Calculations on a (001)-oriented slab of Al$_{2}$GeMn (about 8 Å thick (on the ordered crystal's own axes), with Tl for the outermost Al) with BEEF-vdW yield a theoretical band gap E$_{g}$ of 0.00 eV.
With HSE12, we obtain for In4Al4Se3S5 [Pm] a theoretical band gap E$_{g}$ of 1.67 eV.
With HSE06, we obtain for CsPdRbS$_{2}$(010) surface [Imm2] (11.0 Å film) a theoretical band gap E$_{g}$ of 1.43 eV.
With r2SCAN, we obtain for La$_{3}$O$_{6}$ScY$_{2}$ [C2/m] a theoretical band gap E$_{g}$ of 0.00 eV.
With GW (G0W0 from HSE06), we obtain for Mg$_{5}$SrTe$_{6}$ [C2/m] a theoretical band gap E$_{g}$ of 1.96 eV.
Calculations on a sheet of ScSbS3 [P21/m] (1 layer) with HSE06+D3(BJ) yield a theoretical band gap E$_{g}$ of 1.49 eV.
With HSE06@PBE, we obtain for Cd2SeS [P-4m2] a theoretical band gap E$_{g}$ of 1.65 eV.
Calculations on AsBaCaCdP(110) surface [Cmc2$_{1}$] (12.7 Å film) with vdW-DF yield a theoretical band gap E$_{g}$ of 1.02 eV.
With rSCAN, we obtain for NbSnTaTe$_{6}$ [Cm] a theoretical band gap E$_{g}$ of 0.00 eV.
With HSE06, we obtain for Heusler GaNi$_{2}$Sc(110) surface (8.4 Å film) a theoretical band gap E$_{g}$ of 0.00 eV.
Calculations on PtRh$_{4}$Ta$_{5}$(101) surface [P4/mmm] (5.6 Å film) with HSE06 yield a theoretical band gap E$_{g}$ of 0.00 eV.
With PBEsol, we obtain for ordered Ba$_{0.75}$Sr$_{0.25}$(11$\bar{2}$0) surface [P$\bar{6}$m2] (4.3 Å film) a theoretical band gap E$_{g}$ of 0.00 eV.
Calculations on Cu2CaSiTe4 [Fmm2] with MN15 yield a theoretical band gap E$_{g}$ of 3.16 eV.
With HISS, we obtain for Cu$_{2}$Si(10$\bar{1}$0) surface [P$\bar{6}$2m] (21.9 Å film) a theoretical band gap E$_{g}$ of 0.00 eV.
Calculations on AlVW(11$\bar{2}$0) surface [P3m1] (4.3 Å film) with r2SCAN yield a theoretical band gap E$_{g}$ of 0.00 eV.
With SG4, we obtain for Te$_{4}$Zr$_{5}$ [I4/m] a theoretical band gap E$_{g}$ of 0.00 eV.
Calculations on AgO$_{2}$Rb(100) surface [C2/c] (6.5 Å film) with HISS yield a theoretical band gap E$_{g}$ of 3.65 eV.
With LDA, we obtain for the (001) surface of Y2Te3 [Fddd] (12.9 Å film) a theoretical band gap E$_{g}$ of 1.02 eV.
With PBEsol, we obtain for CoCu$_{6}$Ni [R3m] a theoretical band gap E$_{g}$ of 0.00 eV.
Calculations on Rb2CaBr4 [C2/m] with HLE17 yield a theoretical band gap E$_{g}$ of 5.26 eV.
With HSE06, we obtain for the (100) surface of Cu2InSn [Pmmn] (8.1 Å film) a theoretical band gap E$_{g}$ of 0.00 eV.
Calculations on Ba$_{3}$I$_{2}$Si(010) surface [Fddd] (10.4 Å film) with SOGGA yield a theoretical band gap E$_{g}$ of 0.35 eV.
As measured, SeSn (alpha phase, Pnma) has a band gap of 1.4 eV (few layers, film, 6 layers, 4.2 K, scanning tunneling spectroscopy). With r2SCAN+rVV10, we obtain for an ultrathin sheet of SeSn [P2$_{1}$/m] (4 layers) (remark: doubtful: the cells may differ in a second way, such as a distortion that only some of them made, so their differences needn't come from the stated change) a theoretical band gap E$_{g}$ of 0.80 eV.
With PBEsol, we obtain for GaGe$_{2}$Na$_{5}$(001) surface [P2$_{1}$/m] (8.1 Å film) a theoretical band gap E$_{g}$ of 0.23 eV.
Calculations on ordered Mg$_{0.5}$Cd$_{0.5}$S$_{0.75}$Se$_{0.25}$(010) surface [Cm] (4.1 Å film) with sX-LDA yield a theoretical band gap E$_{g}$ of 3.36 eV.
With r2SCAN, we obtain for CaRuY$_{2}$(110) surface [P4/mmm] (12.0 Å film) a theoretical band gap E$_{g}$ of 0.00 eV.
Calculations on AsBiK$_{6}$(11$\bar{2}$0) surface [P$\bar{6}$m2] (5.9 Å film) with HISS yield a theoretical band gap E$_{g}$ of 0.44 eV.
Calculations on a (010)-oriented slab of Ag$_{5}$AlLa$_{6}$ (about 8 Å thick ({110} on the underlying cubic axes), with Au for the outermost Ag) with HSE12s yield a theoretical band gap E$_{g}$ of 0.00 eV.
Calculations on ordered Hg$_{0.6}$Zn$_{0.4}$Te(11$\bar{2}$0) surface [R3m] (6.7 Å film) with r2SCAN yield a theoretical band gap E$_{g}$ of 1.35 eV.
Calculations on AlGaS$_{3}$ [R3c] with PBEsol yield a theoretical band gap E$_{g}$ of 1.57 eV.
When HfSe2 (P-3m1) is measured, the band gap is 1.31 eV (20 K, transmittance and thermoreflectance). Calculations on CdI2-type HfSe$_{2}$ with HSE06+D3(BJ) yield a theoretical band gap E$_{g}$ of 1.16 eV.
Calculations on Cu3Au-type Ni$_{3}$Pt(111) surface (6.2 Å film) with HSEsol yield a theoretical band gap E$_{g}$ of 0.00 eV.